Computed values

When Pd<sub>3</sub>Au<sub>3</sub>Sb<sub>2</sub> in R-3m, No. 166 is calculated with MACE-MPA-0 (machine-learned potential), the formation energy is -0.20 eV/atom.
We ran PW91 on Ag<sub>3</sub>AuCu<sub>2</sub>Sn<sub>2</sub> in Pm, No. 6 and found that its calculated band gap is 0.00 eV.
When Ti4In2BO in P-3m1 is calculated with MACE-MPA-0 (machine-learned potential), the lowest optical phonon at the zone centre (negative if imaginary) is 60.31 cm⁻¹.
In the lab, Ag2BiO3 (Pc) shows a volume of 14.99 Å³/atom (diffraction). When Ag<sub>2</sub>BiO<sub>3</sub> in Pc, No. 7 is calculated with GGA-PBEsol (remark: doubtful: it relaxed to a cell whose proportions differ from the given one's by over 8%), the volume is 15.0 Å³/atom.